Calculated properties

Within HSE, a neutral silicon vacancy (site 4 of 8) in NiSi8Ti4Zr3 (Pm) (pure-element reservoirs, 32-atom supercell) (remark: doubtful: it includes the strain energy of another functional's geometry) is found to have an E_form of 2.86 eV. Within SCAN, Ta4Ni3PtSi4 (P-43m) (remark: doubtful: it includes the strain energy of another functional's geometry) is found to have an enthalpy of formation of -0.40 eV/atom. A neutral Be vacancy in BeTi (Pm-3m) (64-atom cell, Be-rich) was studied in HSE (remark: doubtful: it includes the strain energy of another functional's geometry), where its E_form equals 1.92 eV. Al2MgSi2Sr (P-3m1) was studied in PET-MAD-S 1.6 (machine-learned potential), where its polycrystalline transverse sound velocity equals 3.009 km s⁻¹ and its elastic Debye temperature θ_D equals 363.8 K. Within r2SCAN+rVV10, a (010)-oriented MgNi5 surface (Cmmm) (10.7 Å thick) is found to have a total magnetic moment per atom of 0.50 μB/atom. Within HSE12s, BaNb5O8 (P4/m) is found to have an electronic DOS in a window of about ±0.4 eV centered on the Fermi energy of 0.132 states/eV per atom. Within vdW-DF-cx, LaScHfPt2 (F222) is found to have a cell volume per atom of 22.3 Å3/atom. Ta substituting for Sn (next to 4 S and 2 Se) in Nb2Sn3S6Se4 (P1) (1 in 6) was studied in r2SCAN-L (remark: doubtful: it includes the strain energy of another functional's geometry), where its substitution energy E_sub equals -1.59 eV. ordered Si0.375Ge0.625 (Amm2) was studied in GGA-PBEsol, where its frequency of the highest optical mode at Γ in the computed cell equals 417.8 1/cm and its mixing enthalpy (reference states: Si and Ge, both in space group I4/mmm) equals 20.22 meV per atom. A neutral lanthanum vacancy in La2Pd6Zn (P-3m1) (27-atom simulation cell) was studied in SOGGA11, where its electronic DOS in a window of about ±0.4 eV centered on the Fermi energy equals 0.436 states/eV per atom. The (110) surface of HfPtCuIn (F-43m) (9.1 Å film) was studied in r²SCAN, where its mean NN distance equals 2.715 angstrom, its slab thickness d between the centres of the outermost atoms equals 7.200 angstrom and its minimum interatomic distance equals 2.671 angstrom. Within HSE, a (100) film of RhPt5 (about 10 Å thick, with Pd for the outermost Pt) is found to have a calculated bandgap energy of 0.00 eV. Within r2SCAN+D3(BJ)-ATM, a (110)-oriented Sc4ZnZr surface (P4/mmm) (4.5 Å thick) is found to have an electronic DOS in a window of about ±0.2 eV centered on the Fermi energy of 1.328 states/eV per atom. Within r2SCAN+SOC, Nb5Ta4 (I4/mmm) is found to have an electronic DOS in a window of about ±0.2 eV centered on the Fermi energy of 1.365 states/eV per atom. Within GGA-PBEsol, the (100) surface of YVGe (P4/nmm) (5.8 Å film) is found to have a work function of 3.55 eV. Within HSE, RbKMoCl4Br2 (C2) is found to have a total magnetic moment per atom of 0.22 μB/atom. Within optB88-vdW, a neutral titanium vacancy (site 1 of 2) in AlC2STi4 (P-6m2) (32-atom simulation cell) is found to have an electronic DOS in a window of about ±0.4 eV centered on the Fermi energy of 0.413 states/eV per atom. Within GAM, the (100) surface of BaZnOS (Pca21) (12.5 Å film) is found to have an E_vac − E_VBM of 4.25 eV. a (11-20)-oriented As2CrLa surface (R-3m) (8.0 Å thick) was studied in r²SCAN, where its mean NN distance equals 2.643 angstrom, its slab thickness d between the centres of the outermost atoms equals 6.198 angstrom and its minimum interatomic distance equals 2.500 angstrom. Within GGA-PBEsol, CaMgCu2P2 (P-3m1) is found to have an electronic DOS in a window of about ±0.2 eV centered on the Fermi energy of 0.087 states/eV per atom, a polycrystalline shear modulus in the Voigt-Reuss-Hill approximation of 47.06 GPa, an E_VRH of 119.2 GPa, a single-crystal elastic constant C11 of 211.7 GPa, a single-crystal elastic constant C12 of 71.31 GPa and a single-crystal elastic constant C13 of 43.51 GPa. tantalum(IV) chloride (C2/m) was studied in evGW@r2SCAN, where its calculated maximum bandgap in the neighbourhood of the Fermi energy equals 3.236 eV and its calculated electronic gap between occupied and empty levels equals 3.236 eV. Within r²SCAN, a neutral barium vacancy (next to 2 Rh) in Au2Ba5Rh (Pbam) (32-atom simulation cell) is found to have an average nearest-neighbor outward relaxation at the defect site of -0.098 angstrom and a largest atomic shift in the host crystal of 0.449 angstrom. Within TM, a lead substitutional on platinum (site 2 of 2) in Al8CuPt3 (C2/m) (substituted fraction x = 1/9) is found to have an electronic DOS in a window of about ±0.4 eV centered on the Fermi energy of 0.353 states/eV per atom. Ca3O5S (Imm2) was studied in r²SCAN, where its bulk elastic modulus equals 77 GPa. Within SG4, a (001)-oriented Re4Si2Y surface (P4_2/mnm) (4.1 Å thick) is found to have an electronic DOS in a window of about ±0.2 eV centered on the Fermi energy of 0.799 states/eV per atom. An aluminum substitutional on indium in phi-AgIn2 (substituted fraction x = 1/16) was studied in GGA-PBEsol, where its substitution energy E_sub equals 0.27 eV. Within GGA-PBEsol, LaPd2Zr (P4/mmm) is found to have an electronic DOS in a window of about ±0.2 eV centered on the Fermi energy of 0.976 states/eV per atom and a Fermi-surface average of v_F of 3.796 10⁵ m/s. Within GGA-PBEsol, a neutral O vacancy in cubic CdO2 (Pa-3) (24-atom cell, Cd-rich) is found to have an E_form of -0.35 eV. Within GGA-PBEsol, the (010) surface of Sr8RhAu2 (C2/m) (9.6 Å film) is found to have an electronic DOS in a window of about ±0.2 eV centered on the Fermi energy of 0.590 states/eV per atom. Experiment gives undoped YInO3 (P63cm) a band gap of 3.8 eV (powder, diffuse reflectance edge). Within LDA, an antimony substitutional on indium in h-yttrium indate (substituted fraction x = 1/6) is found to have a calculated maximum bandgap in the neighbourhood of the Fermi energy of 1.179 eV and a calculated electronic gap between occupied and empty levels of 1.179 eV. Within HSEsol, AgAu2C6Na3 (C2/m) is found to have a harmonic average of the effective mass of holes over crystal directions of 0.782 m₀, a polycrystalline shear modulus in the Voigt-Reuss-Hill approximation of 23.65 GPa, an E_VRH of 60.84 GPa, a frequency of the highest optical mode at Γ in the computed cell of 2080 1/cm, a mixing energy relative to NaAgC2 and NaAuC2 in the P4/mmm structure of -1.933 meV per atom and a polycrystalline Poisson's ratio ν (Hill average) of 0.286. a (100)-oriented gadolinium orthoaluminate perovskite surface (Pnma) (10.6 Å thick) was studied in HSE12s, where its E_vac − E_VBM equals 7.45 eV.